{"compound": "MgTi₄C₂Se", "space_group": "P-6m2, No. 187", "method": "r2SCAN meta-GGA", "formation energy from the elements [eV per atom]": -0.86}
{"compound": "RbTlI₆", "space_group": "Pmn2₁, No. 31", "method": "r2SCAN+rVV10", "formation energy from the elements [eV per atom]": -0.64}
{"compound": "MgNiB", "space_group": "Pnma, No. 62", "method": "r2SCAN meta-GGA", "formation energy from the elements [eV per atom]": -0.15}
{"compound": "RuOs₃AlSi₃", "space_group": "R3, No. 146", "method": "r2SCAN meta-GGA", "formation energy from the elements [eV per atom]": -0.46}
{"compound": "Ti₂PbC MAX phase", "method": "r2SCAN meta-GGA", "formation energy from the elements [eV per atom]": -0.68}
{"compound": "CuAl₂O₄", "space_group": "P-1, No. 2", "method": "r2SCAN meta-GGA", "formation energy from the elements [eV per atom]": -2.47, "measured": "CuAl2O4 (Fd-3m): formation enthalpy = -1824 kJ/mol (powder, DSC of the reaction with CO)"}
{"compound": "PbClF", "space_group": "P-62m, No. 189", "method": "r2SCAN+rVV10", "formation energy from the elements [eV per atom]": -2.00, "measured": "PbClF (tetragonal, P4/nmm): formation enthalpy = -534 kJ/mol, or -1.84 eV/atom"}
{"compound": "W₃Re", "space_group": "Pm-3n, No. 223", "method": "r2SCAN meta-GGA", "formation energy from the elements [eV per atom]": 0.03}
{"compound": "CaAl₂Ge₂", "space_group": "P-3m1, No. 164", "method": "r2SCAN meta-GGA", "formation energy from the elements [eV per atom]": -0.48}
{"compound": "Cs3LiAg2Te3", "space_group": "Pmmn", "method": "r2SCAN+rVV10", "formation energy from the elements [eV per atom]": -0.92}
{"compound": "Hg₂AuNbF₆", "space_group": "P-31m, No. 162", "method": "vdW-DF3-opt2", "formation energy from the elements [eV per atom]": -2.16}
{"compound": "Cs₂LiVO₄", "space_group": "Cmc2₁, No. 36", "method": "r2SCAN+rVV10", "formation energy from the elements [eV per atom]": -2.50}
{"compound": "Th₇O₁₂Se₂", "space_group": "P-6, No. 174", "system": "non-spin-polarized", "method": "HSE06 hybrid DFT", "formation energy from the elements [eV per atom]": -3.69}
{"compound": "TlAsS₂", "space_group": "R-3, No. 148", "method": "r2SCAN+rVV10", "formation energy from the elements [eV per atom]": -0.28}
{"compound": "ZrW₂O₈", "space_group": "P-3m1, No. 164", "method": "r2SCAN meta-GGA", "formation energy from the elements [eV per atom]": -2.65}
{"compound": "Bi₂SnSe₄", "space_group": "P3m1, No. 156", "method": "r2SCAN+rVV10", "formation energy from the elements [eV per atom]": -0.41}